{"formula": "Hg3In2Se6", "sg": "R3", "xc": "r2SCAN+rVV10", "shear modulus [GPa]": 13, "Young's modulus [GPa]": 34}
{"formula": "CsBiF6", "sg": "Fm-3m", "xc": "r2SCAN+rVV10", "formation energy [eV per atom]": -2.38}
{"formula": "GeO", "sg": "P212121", "xc": "HSE06", "theoretical least direct gap [eV]": 1.67}
{"formula": "beta-trisilicon tetranitride", "case": "Li_{i} defect", "xc": "the study of a defect (r2SCAN, against HSE06's band edges)", "defect's formation energy in mid-gap, under the growth that favours it [eV]": 1.09, "interstitial's formation energy in mid-gap, from its element [eV]": -0.11}
{"formula": "rhombohedral Al4C3", "sg": "R-3m", "xc": "the study of doping limits (r2SCAN+rVV10, against HSE06's band edges)", "n-type doping limit below the conduction-band bottom [eV]": -0.18, "p-type doping limit above the valence-band top [eV]": 0.08, "higher doping limit [eV]": 0.08}
{"formula": "beta-indium(II) selenide", "sg": "P63/mmc", "case": "Ge_{Se} defect", "xc": "the study of a defect (r2SCAN+rVV10, along one configuration coordinate)", "width of the defect's emission band at half its height, at 300 K [eV]": 0.27, "defect's Huang-Rhys factor": 19.0}
{"formula": "V8Co", "sg": "I4/mmm", "xc": "r2SCAN", "net magnetic moment [μB per atom]": 0.05}
{"formula": "LaNi2Si(010) slab", "sg": "Cmcm", "case": "sites: 2", "xc": "RPA, on RPBE's structures", "adsorption energy of CO in the RPA [eV]": -1.29}
{"formula": "K2Sb4O11", "sg": "C2/m", "xc": "an optimally tuned hybrid (PBE-based, with a spin-orbit correction)", "theoretical excess of the least direct gap over the band gap, by the optimally tuned hybrid [eV]": 0.05}
{"formula": "La4Pd3Sn", "sg": "Pmm2", "case": "H_{i} defect", "xc": "r2SCAN", "binding energy of one added H atom [eV]": 0.85, "volume that one added H atom takes up [Å³]": 0.0, "change of the cell's net moment with one H atom added [μB]": 0.00}
{"formula": "Ba16Hf7TiO32", "sg": "P4/mmm", "xc": "PBE0", "net magnetic moment [μB per atom]": 0.00}
{"formula": "SrO", "sg": "Pm-3m", "experiment": "SrO (Fm-3m): volume = 14.99 Å³/atom (diffraction)", "xc": "r2SCAN", "volume [Å³ per atom]": 14.9}